DFT results

PBEsol predicts that Rh2Co (C2/m, monoclinic) has an average volume per atom of 12.7 Å3/atom.
HSE06 gives CoAlSn (I4mm, tetragonal) a calculated band gap E_g of 0.00 eV.
r2SCAN gives SnGe5Se5Te (P2/m, monoclinic) (at 3 GPa) a reflectance at 589 nm of 74.92 %, a n(589 nm) of 4.350, a k at 589 nm of 6.384, a n(193 nm) of 1.045 and a k at 193 nm of 1.379.
WC predicts that D03 Fe3Ge has a near-Fermi-level density of states (DOS, window half-width ≈ 0.2 eV) of 0.786 states/eV per atom, a mean Fermi velocity ⟨v_F⟩ of 2.680 10⁵ m/s, a spin polarization P close to the Fermi level of -15.43 % and a maximum spin magnetic moment on a single atom of 2.514 μ_B. In experiments on Fe3Ge (Pm-3m), the ordered moment is 2.2 μB (for Fe, by magnetisation measurements).
r2SCAN gives Cd3SnPb2As3Sb3 (Cm) a near-Fermi-level density of states (DOS, window half-width ≈ 0.4 eV) of 0.137 states/eV per atom, a Voigt–Reuss–Hill shear modulus of 16.50 GPa, a Young's modulus (Voigt–Reuss–Hill average) of 43.77 GPa, a ν_VRH of 0.327, an aggregate compressional wave velocity V_P of 3.212 km/s and a transverse sound velocity v_t of the polycrystalline aggregate of 1.630 km/s.
r2SCAN predicts that ilmenite NiTiO3 (at 8 GPa) has an average volume per atom of 9.7 Å3/atom. Experimentally, NiTiO3 (R-3) at ambient pressure has a volume of 10.08 Å³/atom (diffraction).
PBEsol gives BaCdAsF (P4/nmm, tetragonal) (+1.5% uniaxial strain along [001], other dimensions held) (remark: without LO-TO splitting) a maximum zone-center phonon frequency (no LO-TO splitting) of 249 1/cm.
DD-PBE0 predicts that InAl3As2P2 (P3m1, trigonal) (-1.5% uniaxial strain along [11-20]) has a calculated smallest valence-to-conduction band gap at the same k-point of 2.234 eV.
r2SCAN+rVV10 gives B4N2PSb (Cm, monoclinic) a unit cell dimension a of 13.34 Å, a b of 2.666 Å, a c-axis length of 5.348 Å, a ρ_calc of 4.082 g/cm3, a mean nearest-neighbour (NN) spacing of 1.643 Å and a conventional-cell β of 106.6 °.
PBEsol predicts that hemusite (Cu6SnMoS8) (+3.6% shear strain between [110] and [001]) has a calculated band gap E_g of 0.41 eV.
LDA predicts that P (I4/mmm) has a calculated band gap E_g of 0.00 eV. Experiment gives P (black phosphorus (orthorhombic), Cmce) a band gap of 0.33 eV (4.4 K, scanning tunneling spectroscopy).
SCAN+rVV10 gives MgGeZnSe3 (P3m1) an E_f of -0.67 eV/atom.
PBEsol gives A15 V3Si (+1% uniaxial strain along [110]) a calculated band gap E_g of 0.00 eV. In experiments on unstrained V3Si (Pm-3n), the band gap is 0 eV (a metal, no gap).
HSE06 predicts that Ni4Cu3 (I4/mmm, tetragonal) (-1.5% biaxial strain in the (001) plane) has a calculated band gap E_g of 0.00 eV.
r2SCAN gives ScPt5In2 (I4/mmm) an average volume per atom of 16.7 Å3/atom.
LDA predicts that Sn2Te3 (R-3m, rhombohedral) (+3% biaxial strain in the (0001) plane) (remark: doubtful) has a strain energy of 7.059 meV atom⁻¹.
TASK predicts that AgH4WNO4 (I-4, tetragonal) has a calculated band gap E_g of 4.60 eV.
HSE06+D3 gives 3R-MoS2 (R3m) (+3% shear strain between [1-100] and [0001]) (remark: doubtful) a CBM effective mass of 0.60 m0. Measurements on MoS2 (P63/mmc) find an electron mass of 0.85 m_e (approximate, electron-doped surface layer, density of order 1e13 cm-2, ARPES).
HSE06 gives Y2GeO5 (C2/c, monoclinic) a calculated band gap E_g of 5.84 eV.
SevenNet-0 (machine-learned potential) predicts that Co2CuAl3 (P3m1, trigonal) (remark: without LO-TO splitting) has a maximum zone-center phonon frequency (no LO-TO splitting) of 352 1/cm.
HSE06 predicts that Rb2SiSb2 (Ibam) has a calculated smallest valence-to-conduction band gap at the same k-point of 1.434 eV, a Voigt–Reuss–Hill shear modulus of 8.11 GPa, a Young's modulus (Voigt–Reuss–Hill average) of 20.86 GPa, a ν_VRH of 0.286, an aggregate compressional wave velocity V_P of 2.700 km/s and a transverse sound velocity v_t of the polycrystalline aggregate of 1.478 km/s.
PET-OMat-S (machine-learned potential) predicts that Hf2CoIn (P4/mmm, tetragonal) has a Voigt–Reuss–Hill shear modulus of 28.06 GPa, a Young's modulus (Voigt–Reuss–Hill average) of 77.58 GPa, a C11 of 164.9 GPa, a C12 of 75.58 GPa, a C13 of 92.24 GPa and a C33 of 141.5 GPa.
HSE06 predicts that U2Hf (P6/mmm) has an average volume per atom of 20.4 Å3/atom.
MACE-MPA-0 (machine-learned potential) gives Ni2Co4Pd (R3m, rhombohedral) a K_0 of 196 GPa.